DFT results

BaSrSiO4 [P3, No. 143] | an estimate of Ce³⁺'s light (r²SCAN+U ΔSCF and a learned potential's force constants, scaled to measurement) (remark: in a strongly distorted host) | estimated photon energy of 5d → 4f emission from trivalent cerium: 3.08 eV